{"compound": "Ga4Se3", "space_group": "Pnnm", "system": "temperature: 300, bands: hse06, carriers: holes, doping: 19", "method": "AMSET without the carriers' screening of phonons (r²SCAN's bands fitted to HSE06's, with spin-orbit coupling)", "hole mobility at 300 K (AMSET) [cm²/(V s)]": 58, "hole drift mobility along the second-best axis at T = 300 K from AMSET [cm²/(V s)]": 28, "ratio of POP to total scattering rate for holes in the pristine crystal at T = 300 K [%]": 94, "polar optical phonon scattering rate of holes in the pure crystal at 300 K [per ps]": 71.5, "μh (p = 10¹⁹ cm⁻³, 300 K, AMSET) [cm²/(V s)]": 48, "electrical conductivity σ computed with AMSET for 10¹⁹ cm⁻³ hole doping at 300 K [S/cm]": 77}
{"compound": "In2Sn5Bi2", "space_group": "C2/m", "method": "r²SCAN+rVV10, from the optical spectrum", "ħω_p (Drude) [eV]": 6.63}
{"compound": "BaBS3", "space_group": "P1", "method": "a fit to the RPA's screening (on r²SCAN's bands)", "reciprocal screening length [Å⁻¹]": 1.24}
{"compound": "(1 0 0)-oriented Ba3In3N5 surface", "space_group": "C2/c", "method": "r2SCAN", "ionization potential [eV]": 2.28}
{"compound": "YBO3", "space_group": "Cmcm", "method": "r2SCAN", "r2SCAN phonon thermal conductivity κph in the direction of best heat conduction at 300 K [W/m-K]": 9.91}
{"compound": "rhombohedral BiFeO3", "space_group": "R3c", "method": "a learned potential, harmonic, on a structure that the potential relaxed and DFT didn't", "frequency of the softest zone-centre optic mode with a machine-learning interatomic potential (negative when imaginary) [1/cm]": 78, "maximum phonon frequency at Γ from a machine-learned interatomic potential (no NAC) [1/cm]": 695, "lowest phonon frequency at cell-doubling wavevectors from a machine-learning potential (negative if imaginary) [1/cm]": 53, "most negative phonon frequency (MLIP, 0 if no imaginary modes) [1/cm]": 0, "highest phonon frequency from a machine-learned interatomic potential [1/cm]": 695, "average phonon frequency from a machine-learning interatomic potential [1/cm]": 303, "measured": "highest zone-centre phonon 525 cm⁻¹ (rhombohedral R3c, bulk sample, E mode, Raman spectroscopy)"}
{"compound": "(1 0 0)-oriented PdS surface", "space_group": "P42/mmc", "method": "r2SCAN", "surface energy per unit area [J m-2]": 0.87}
{"compound": "(0001)-oriented CuFeO3 surface", "space_group": "R-3", "method": "r²SCAN+U", "surface energy per unit area [J m-2]": 1.13}
{"compound": "Zn5TeSe4", "space_group": "I-4m2", "method": "Boltzmann equation in r²SCAN", "relative coherence contribution to the lattice thermal conductivity at 300 K (BTE, r2SCAN) [%]": 1.48, "ratio of maximum to minimum directional lattice thermal conductivity at 300 K from the Boltzmann transport equation with the r2SCAN functional": 1.50, "minimum over directions of the r2SCAN lattice thermal conductivity (LTC) at 300 K [W/m-K]": 8.60, "mean fractional phonon linewidth at T = 300 K from r²SCAN Boltzmann transport calculations [%]": 0.99, "κl,avg (300 K, phonon BTE, r2SCAN) [W/m-K]": 11.47}
{"compound": "defect chalcopyrite CdAl2Se4", "space_group": "I-4", "method": "TASK", "calculated band-gap energy [eV]": 3.72, "measured": "optical gap 2.95 eV (assuming a direct transition, at room temperature, by optical transmittance and reflectance, on a single crystal)"}
{"compound": "(10-11)-oriented Sr3WN3 surface", "space_group": "P63/m", "method": "r2SCAN", "work function φ [eV]": 2.58}
{"compound": "CdSiAsP", "space_group": "I212121", "method": "AMSET without the carriers' screening of phonons (r²SCAN's bands fitted to HSE06's, with spin-orbit coupling)", "POP share of the total electron scattering rate at 600 K (pure crystal) [%]": 96, "n-type power factor anisotropy at 600 K (AMSET, best-axis peak over worst-axis value at the same doping)": 1.4, "n-type PF_max at 600 K (AMSET, best axis) [μW/(cm K²)]": 31.6, "σ (AMSET, ne = 10¹⁹ cm⁻³, T = 600 K) [S/cm]": 145, "electron drift mobility μ computed using AMSET at a carrier density of 10¹⁹ cm⁻³ and 600 K [cm²/(V s)]": 91}
{"compound": "In2AlP3", "space_group": "I-4m2", "method": "full matrix elements in PBEsol, on HSE06's bands", "μn computed using full matrix elements [cm²/(V s)]": 2000}
{"compound": "Fe2As", "space_group": "P4/nmm", "method": "r2SCAN", "incompressibility [GPa]": 107, "measured": "bulk modulus 168.6 GPa (high-pressure synchrotron X-ray diffraction)"}
{"compound": "GaOF", "space_group": "Pmn21", "method": "r2SCAN", "shear modulus [GPa]": 45, "tensile modulus [GPa]": 123}
{"compound": "V2ReC", "space_group": "P63/mmc", "method": "r2SCAN", "V/N [A^3/atom]": 11.6}
{"compound": "CsLiBrCl", "space_group": "Cmcm", "method": "r²SCAN+rVV10", "formation enthalpy [eV/atom]": -2.08}
{"compound": "Ni6ZnSb", "space_group": "Fm-3m", "method": "r²SCAN, from the Fermi surface", "⟨ħω_p⟩ [eV]": 3.41}
{"compound": "Ga2AlAsSe3", "space_group": "P1", "system": "temperature: 300", "method": "r2SCAN", "lattice thermal conductivity along the c axis at 300 K (BTE, r2SCAN) [W/m-K]": 9.99, "r2SCAN gain in phonon thermal conductivity at 300 K with all elements monoisotopic [%]": 2.4}
{"compound": "(1 1 3)-oriented Mg3ZnGa3 surface", "space_group": "C2/m", "method": "r2SCAN", "work function φ [eV]": 4.05}
{"compound": "Tl2Se3", "space_group": "C2/c", "method": "optB86b-vdW", "theoretical density [g cm⁻³]": 7.78, "ΔE vs. competing phases [meV/atom]": 0}
{"compound": "GaAlSbAs", "space_group": "R3m", "method": "r²SCAN+rVV10", "theoretical density [g cm⁻³]": 4.72, "ΔE vs. competing phases [meV/atom]": 104, "cohesive energy per atom [eV/atom]": 3.46, "density of states at the Fermi level [per eV per atom]": 0.00}
{"compound": "La6MoO12", "space_group": "R-3", "method": "derived from AMSET without the carriers' screening of phonons (r²SCAN's bands fitted to HSE06's, with spin-orbit coupling), and from the phonons' Boltzmann equation (r²SCAN)", "maximum n-type thermoelectric figure of merit at 900 K (κL scaled from 300 K)": 0.0179}
{"compound": "Nd5Co21B4", "space_group": "P6/mmm", "method": "r2SCAN", "formation enthalpy [eV/atom]": -0.10}